First-principles data

* Nb4BPS2 [P-3m1]: SevenNet-l3i5 (machine-learned potential) shear modulus (VRH average) 62.75 GPa, E$_{VRH}$ 164.5 GPa, elastic tensor component C$_{11}$ 202.2 GPa, elastic tensor component C$_{12}$ 91.84 GPa, elastic tensor component C$_{13}$ 124.2 GPa, elastic tensor component C$_{33}$ 232.6 GPa
* zinc-blende SiGe [F-43m]: GGA-PBEsol shear modulus (VRH average) 55.37 GPa, E$_{VRH}$ 135.3 GPa, ΔE relative to P3m1 -0.84 meV per atom, Poisson's ratio from the Hill-averaged bulk and shear moduli 0.222, theoretical Vickers hardness (H$_{v}$, empirical model) 8.360 GPa
* Co3 Pd2 [#12]: EAM (force field) shear modulus (VRH average) 56.58 GPa, E$_{VRH}$ 154.2 GPa, Poisson's ratio from the Hill-averaged bulk and shear moduli 0.362, polycrystalline longitudinal sound velocity 5.095 km/s, polycrystalline transverse sound velocity 2.368 km/s, Debye temperature from elastic constants 339.2 K
* Hg1 Se6 Zn5 [#156]: Stillinger-Weber (force field) shear modulus (VRH average) 25.67 GPa, E$_{VRH}$ 67.65 GPa, elastic tensor component C$_{11}$ 103.0 GPa, elastic tensor component C$_{12}$ 46.18 GPa, elastic tensor component C$_{13}$ 40.69 GPa, elastic tensor component C$_{33}$ 95.80 GPa
* Th2PdAu3 [P-6m2]: MACE-MPA-0 (machine-learned potential) shear modulus (VRH average) 16.44 GPa, E$_{VRH}$ 46.91 GPa, elastic tensor component C$_{11}$ 165.0 GPa, elastic tensor component C$_{12}$ 141.8 GPa, elastic tensor component C$_{13}$ 77.10 GPa, elastic tensor component C$_{33}$ 108.0 GPa
* Pb2TiTaO6 [P4/mmm]: MACE-MPA-0 (machine-learned potential) shear modulus (VRH average) 70.28 GPa, E$_{VRH}$ 183.6 GPa, elastic tensor component C$_{11}$ 278.4 GPa, elastic tensor component C$_{12}$ 112.8 GPa, elastic tensor component C$_{13}$ 104.7 GPa, elastic tensor component C$_{33}$ 228.7 GPa
* Fe3In [Pm-3m]: PET-OMat-S (machine-learned potential) shear modulus (VRH average) 53.70 GPa, E$_{VRH}$ 140.8 GPa, elastic tensor component C$_{11}$ 152.4 GPa, elastic tensor component C$_{12}$ 109.6 GPa, elastic tensor component C$_{44}$ 97.59 GPa, Poisson's ratio from the Hill-averaged bulk and shear moduli 0.311
* Cd2 Se1 Te1 [#156]: LDA shear modulus (VRH average) 14.78 GPa, E$_{VRH}$ 40.31 GPa, elastic tensor component C$_{11}$ 69.80 GPa, elastic tensor component C$_{12}$ 41.62 GPa, elastic tensor component C$_{13}$ 34.92 GPa, elastic tensor component C$_{33}$ 82.36 GPa
* Al1 Co6 Ta1 [#123]: EAM (force field) shear modulus (VRH average) 58.65 GPa, E$_{VRH}$ 157.6 GPa, elastic tensor component C$_{11}$ 213.8 GPa, elastic tensor component C$_{12}$ 157.3 GPa, elastic tensor component C$_{13}$ 139.5 GPa, elastic tensor component C$_{33}$ 212.8 GPa
* Br6 Cd1 Ge2 [#164]: rVV10 shear modulus (VRH average) 9.72 GPa, E$_{VRH}$ 25.36 GPa, elastic tensor component C$_{11}$ 44.82 GPa, elastic tensor component C$_{12}$ 16.99 GPa, elastic tensor component C$_{13}$ 12.54 GPa
* Bi1 Sb1 Se3 [#8]: PET-OMat-S+D3(BJ) (machine-learned potential) shear modulus (VRH average) 19.72 GPa, E$_{VRH}$ 50.28 GPa
* α-aluminium fluoride [#167]: GGA-PBEsol shear modulus (VRH average) 60.80 GPa, E$_{VRH}$ 119.5 GPa, elastic tensor component C$_{11}$ 106.4 GPa, elastic tensor component C$_{12}$ -42.42 GPa, elastic tensor component C$_{13}$ 27.97 GPa
* Al6 Co1 Ni1 Ru1 [#164], P-3m1 ordering, 33% unlike pairs: PET-OMat-S (machine-learned potential) shear modulus (VRH average) 39.12 GPa, E$_{VRH}$ 105.4 GPa, ω$_{max}$(Γ) of the simulation cell 311.3 cm⁻¹, energy relative to the ordered P3m1 structure -0.056 meV per atom
* Al2 Ga1 In1 S6 [#146]: SevenNet-0+D3(BJ) (machine-learned potential) shear modulus (VRH average) 33.79 GPa, E$_{VRH}$ 89.95 GPa, elastic tensor component C$_{11}$ 146.8 GPa, elastic tensor component C$_{12}$ 77.51 GPa, elastic tensor component C$_{13}$ 56.54 GPa, elastic tensor component C$_{33}$ 129.0 GPa
* galena (lead(II) sulfide): GGA-PBE shear modulus (VRH average) 30.40 GPa, E$_{VRH}$ 76.61 GPa, elastic tensor component C$_{11}$ 125.9 GPa, elastic tensor component C$_{12}$ 16.81 GPa, elastic tensor component C$_{44}$ 20.12 GPa [experiment: shear modulus = 31.9 GPa (galena, 298 K, Voigt-Reuss-Hill average), Young's modulus = 70.2 GPa (rock salt, ultrasonic sound velocity), C11 = 127 GPa (galena, single crystal, 298 K), C12 = 29.8 GPa (galena, single crystal, 298 K), C44 = 23 GPa (300 K)]
* Co1 Ir1 Si2 [#4]: GGA-PBE shear modulus (VRH average) 83.07 GPa, E$_{VRH}$ 223.1 GPa
* Cd3SSeTe [P3m1], on the lattice of Hg3SSeTe: GGA-PBE shear modulus (VRH average) 14.61 GPa, E$_{VRH}$ 38.79 GPa, elastic tensor component C$_{11}$ 59.87 GPa, elastic tensor component C$_{12}$ 27.54 GPa, elastic tensor component C$_{13}$ 23.68 GPa, elastic tensor component C$_{33}$ 67.16 GPa
* Si1 Sn7 [#215]: GFN1-xTB (tight binding) shear modulus (VRH average) 20.51 GPa, E$_{VRH}$ 55.30 GPa, elastic tensor component C$_{11}$ 78.09 GPa, elastic tensor component C$_{12}$ 51.95 GPa, elastic tensor component C$_{44}$ 27.75 GPa, Poisson's ratio from the Hill-averaged bulk and shear moduli 0.348
* zirconium mononitride [#225], using the TiN cell parameters: SevenNet-l3i5 (machine-learned potential) shear modulus (VRH average) 221.3 GPa, E$_{VRH}$ 601.9 GPa, elastic tensor component C$_{11}$ 1495 GPa, elastic tensor component C$_{12}$ 326.4 GPa, elastic tensor component C$_{44}$ 99.67 GPa, Poisson's ratio from the Hill-averaged bulk and shear moduli 0.360 [experiment: unstrained ZrN (cubic rocksalt, Fm-3m): shear modulus = 157 GPa; unstrained ZrN (fcc, Fm-3m): Young's modulus = 510 GPa]
* B4 Co2 Fe1 Pt1 [#6]: PET-OMat-S (machine-learned potential) shear modulus (VRH average) 108.0 GPa, E$_{VRH}$ 287.5 GPa
* B1 magnesia: GGA-PBE shear modulus (VRH average) 120.0 GPa, E$_{VRH}$ 285.1 GPa, elastic tensor component C$_{11}$ 275.1 GPa, elastic tensor component C$_{12}$ 91.09 GPa, elastic tensor component C$_{44}$ 143.3 GPa [experiment: shear modulus = 130.8 GPa, Young's modulus = 310 GPa (at room temperature, on a single crystal), C11 = 293 GPa (cubic, single crystal, 298 K), C12 = 94 GPa, C44 = 154.6 GPa (rock-salt, single crystal, 293 K)]
* C2 N2 Ta3 V1 [#156]: PET-OMAD-S (machine-learned potential) shear modulus (VRH average) 173.7 GPa, E$_{VRH}$ 435.6 GPa, elastic tensor component C$_{11}$ 505.7 GPa, elastic tensor component C$_{12}$ 161.4 GPa, elastic tensor component C$_{13}$ 167.5 GPa, elastic tensor component C$_{33}$ 670.6 GPa
* Hf2 Li1 O6 Y1 [#123]: MACE-MPA-0 (machine-learned potential) shear modulus (VRH average) 67.10 GPa, E$_{VRH}$ 177.6 GPa, elastic tensor component C$_{11}$ 313.7 GPa, elastic tensor component C$_{12}$ 70.35 GPa, elastic tensor component C$_{13}$ 99.97 GPa, elastic tensor component C$_{33}$ 344.6 GPa
* Ta5HfC3Si3 [Cm]: SevenNet-0 (machine-learned potential) shear modulus (VRH average) 68.41 GPa, E$_{VRH}$ 183.9 GPa
* Ge7 Si3 [#160]: PET-OMAD-S (machine-learned potential) shear modulus (VRH average) 43.00 GPa, E$_{VRH}$ 107.3 GPa, Poisson's ratio from the Hill-averaged bulk and shear moduli 0.247, theoretical Vickers hardness (H$_{v}$, empirical model) 6.493 GPa, polycrystalline longitudinal sound velocity 5.331 km/s, polycrystalline transverse sound velocity 3.089 km/s
* Ag2 Sc2 Se3 Te1 [#42]: r²SCAN shear modulus (VRH average) 8.15 GPa, E$_{VRH}$ 23.15 GPa, Poisson's ratio from the Hill-averaged bulk and shear moduli 0.420, polycrystalline longitudinal sound velocity 3.522 km/s, polycrystalline transverse sound velocity 1.305 km/s
* Ge1 Mn2 O6 Zr1 [#146]: rigid-ion Morse (force field) shear modulus (VRH average) 96.77 GPa, E$_{VRH}$ 248.9 GPa, elastic tensor component C$_{11}$ 331.3 GPa, elastic tensor component C$_{12}$ 125.1 GPa, elastic tensor component C$_{13}$ 136.2 GPa, elastic tensor component C$_{33}$ 291.2 GPa
* Al1 Ga1 P1 Sb1 [#25]: PET-OMat-S (machine-learned potential) shear modulus (VRH average) 35.42 GPa, E$_{VRH}$ 88.53 GPa, Poisson's ratio from the Hill-averaged bulk and shear moduli 0.250, theoretical Vickers hardness (H$_{v}$, empirical model) 5.348 GPa, polycrystalline longitudinal sound velocity 5.085 km/s, polycrystalline transverse sound velocity 2.937 km/s
* wurtzite MgTe [P63mc]: GGA-PBEsol shear modulus (VRH average) 11.13 GPa, E$_{VRH}$ 30.30 GPa, elastic tensor component C$_{11}$ 52.51 GPa, elastic tensor component C$_{12}$ 31.01 GPa, elastic tensor component C$_{13}$ 26.26 GPa
* Se2 Sn1 Te1 Zn2 [#164]: SevenNet-l3i5 (machine-learned potential) shear modulus (VRH average) 18.79 GPa, E$_{VRH}$ 50.53 GPa, elastic tensor component C$_{11}$ 74.71 GPa, elastic tensor component C$_{12}$ 42.43 GPa, elastic tensor component C$_{13}$ 42.92 GPa, elastic tensor component C$_{33}$ 81.22 GPa
* Al1 Cu2 In1 O4 [#164], using the ScCu$_{2}$InO$_{4}$ cell parameters: r2SCAN+D3(BJ) shear modulus (VRH average) 39.79 GPa, E$_{VRH}$ 105.7 GPa, elastic tensor component C$_{11}$ 126.8 GPa, elastic tensor component C$_{12}$ 65.80 GPa, elastic tensor component C$_{13}$ 70.07 GPa
* CuAu-ordered Ga$_{2}$SbAs: GGA-PBE shear modulus (VRH average) 32.60 GPa, E$_{VRH}$ 81.08 GPa, elastic tensor component C$_{11}$ 100.6 GPa, elastic tensor component C$_{12}$ 20.37 GPa, elastic tensor component C$_{13}$ 36.96 GPa, elastic tensor component C$_{33}$ 84.20 GPa